When WMo (R-3m) (at 9 GPa) is calculated with DFT (LDA) (remark: doubtful: the k-mesh, or the interpolation on it, may be too coarse), the electronic DOS in a window of about ±0.2 eV centered on the Fermi energy is 0.777 states/eV per atom and the Fermi velocity averaged over the Fermi surface is 6.922 10⁵ m/s.
We ran DFT-PBE on cubic palladium disulfide and found that its lowest zone-center optical phonon frequency (negative if imaginary) is 89.27 cm-1.
We ran PBE0@PBE on the indium aluminum oxide InAlO3 (#146) and found that its theoretical band gap is 4.78 eV.
As measured, BaMg2P2 (P-3m1) has a = 4.367 Å (powder, Guinier X-ray diffraction). When the barium magnesium phosphide BaMg2P2 (#164) is calculated with DFT-PBE, the length of lattice vector a is 4.387 Å, the lattice parameter c is 7.619 Å, the ρ is 3.241 g cm⁻³, the mean nearest-neighbor separation is 2.768 Å, the min. P–1NN distance is 2.635 Å and the first-shell P bond distance (max.) is 2.646 Å.